Nb (columbium) / PBE+SOC / density of states within about 0.2 eV of the Fermi level 1.569 states/eV per atom / mean Fermi velocity 5.405 10⁵ m/s / Drude plasma energy (mean over directions) 8.999 eV / resistivity times mean free path, ρλ (mean over directions) 3.989 10⁻¹⁶ Ω m²; vs lab value: plasma energy = 7.91 eV (from infrared Drude fit, optical), product of resistivity and mean free path = 3.72 10⁻¹⁶ Ω m² (the material constant of Mayadas et al.)
hexagonal lanthanum sesquioxide, (0001) biaxial strain, ε = +1.2% / HSE06@PBE / calculated band gap 5.59 eV; vs lab value: unstrained La2O3 (P-3m1): band gap = 5.4 eV (single crystal, optical absorption edge)
Pd2AuInSn [P3m1, no. 156] / DFT (PBEsol) / density of states within about 0.2 eV of the Fermi level 0.389 states/eV per atom / shear modulus (Hill average) 33.93 GPa / Young's modulus (Hill average) 93.51 GPa / elastic constant C11 179.2 GPa / elastic constant C12 115.3 GPa / elastic constant C13 88.74 GPa
Ga2AlSb3 [P3m1] / HSE06@PBE / calculated band gap 0.90 eV
MgZnO2 [P4/mmm], +2.4% biaxial strain in the (110) plane / GW (G0W0 from PBE) / calculated band gap 3.11 eV; vs lab value: MgZnO2 (alloy, P63mc): band gap = 4.5 eV (film)
rock-salt hafnium(III) nitride, under 3 GPa pressure / r2SCAN meta-GGA / phonon-limited resistivity at 300 K 15.0 μΩ cm; vs lab value: HfN (Fm-3m) at ambient pressure: resistivity = 33 μΩ cm (295 K, handbook value)
defect chalcopyrite cadmium indium selenide [I-4, no. 82] / DFT (PBEsol) / bulk modulus 29 GPa
In2GaSb3 [I-4m2, no. 119] / DFT (PBEsol) / volume 32.6 Å³ per atom
wurtzite boron monophosphide, +3% uniaxial deformation along [0001], cell otherwise fixed / GW (G0W0 from PBE) / calculated band gap 1.74 eV; vs lab value: unstrained BP (F-43m): band gap = 2.1 eV (indirect)
rock-salt ZrN [Fm-3m], at 4 GPa / optB88-vdW / volume 12.0 Å³ per atom; vs lab value: ZrN (Fm-3m) at ambient pressure: volume = 11.99 Å³/atom (diffraction)
alpha-ditantalum carbide [P-3m1, no. 164], (0001) biaxial strain, ε = -2.4% / r2SCAN meta-GGA (remark: doubtful) / mean Fermi velocity 4.475 10⁵ m/s
chalcopyrite copper gallium ditelluride / PET-OMAD-S (machine-learned potential) / volume 26.9 Å³ per atom
MoSi3C4 [P3m1, no. 156] / GFN1-xTB (tight binding) / density of states within about 0.2 eV of the Fermi level 0.330 states/eV per atom / shear modulus (Hill average) 99.39 GPa / Young's modulus (Hill average) 248.4 GPa / elastic constant C11 329.8 GPa / elastic constant C12 113.1 GPa / elastic constant C13 71.59 GPa
cubic dilithium sulfide, under 6 GPa pressure / GW (G0W0 from PBE) / calculated smallest direct gap 6.702 eV
TaCuNiAl [P4mm, no. 99] / r2SCAN meta-GGA / formation energy -0.27 eV per atom
Ta3W3Al2 [R32, no. 155] / PET-OMAD-S (machine-learned potential) / elastic constant C44 110.6 GPa / Poisson's ratio (Hill average) 0.305 / longitudinal speed of sound in a polycrystal 4.705 km/s / transverse speed of sound in a polycrystal 2.493 km/s / elastic Debye temperature 328.7 K
Sc2InYN4 [Cmmm, no. 65] / r2SCAN meta-GGA / formation energy -1.54 eV per atom
tetragonal strontium acetylide [I4/mmm, no. 139] / HSE06@PBE / calculated band gap 2.92 eV
HfZr2TiN4 [P4/mmm, no. 123] / PET-OMat-S (machine-learned potential) / lowest optical phonon at the zone centre (negative if imaginary) 157.3 cm⁻¹
Cs2SnBr5Cl [I4mm, no. 107] / optB88-vdW / electron effective mass 0.33 electron masses
Pt2In3 [P-3m1, no. 164] / MACE-MPA-0 (machine-learned potential) / formation energy -0.49 eV per atom
cubic SrF2 [Fm-3m] / GW (G0W0 from PBE) / calculated band gap 10.22 eV
Pt2Al3 [P-3m1, no. 164], (0001) biaxial strain, ε = +1.5% / PW91 / density of states within about 0.2 eV of the Fermi level 0.184 states/eV per atom / energy relative to the unstrained cell 6.100 meV/atom / mean in-plane stress, positive in tension 4.015 GPa
B2NP [P3m1, no. 156] / DFT (PBEsol) (remark: doubtful) / thermal expansion coefficient along the c axis at 300 K 1.355 10⁻⁶/K
ε-titanium(II) hydride / DFT (PBEsol) / density of states within about 0.2 eV of the Fermi level 0.395 states/eV per atom / shear modulus (Hill average) 22.61 GPa / Young's modulus (Hill average) 64.60 GPa / elastic constant C11 231.1 GPa / elastic constant C12 113.2 GPa / elastic constant C13 129.6 GPa
MgGeO2 [R-3m, no. 166] / DFT (PBEsol) / elastic constant C13 96.36 GPa / elastic constant C33 277.9 GPa / elastic constant C44 54.10 GPa / Poisson's ratio (Hill average) 0.300 / longitudinal speed of sound in a polycrystal 6.819 km/s / transverse speed of sound in a polycrystal 3.645 km/s
2H-stannic sulfide, -0.75% axial strain in the [1-100] direction / SevenNet-l3i5+D3(BJ) (machine-learned potential) / energy relative to the unstrained cell 0.392 meV/atom / uniaxial stress, positive in tension -0.747 GPa
GeC (germanium carbide) [R-3m, no. 166] / PBEsol on HSE06 bands + SOC (remark: doubtful) / hole mobility at 300 K (normal to the strained plane) 107.7 cm²/(V s)
perovskite KMgF3 [Pm-3m], at 9 GPa / GW (G0W0 from PBE) / calculated smallest direct gap 12.55 eV
Heusler TiCu2Al, under 8 GPa pressure / DFT-LDA / density of states within about 0.2 eV of the Fermi level 0.402 states/eV per atom / mean Fermi velocity 5.103 10⁵ m/s
rhombohedral BaTiO3 [R3m], +3% uniaxial strain along [0001] / DFT (PBE) / electron effective mass 1.23 electron masses; vs lab value: BaTiO3 (P4mm): electron mass = 6.5 m_e (n-type)
TiCoAs [F-43m], on the lattice of TiCoSb / B3LYP / calculated smallest direct gap 2.818 eV / largest spin moment on one atom 0.000 μB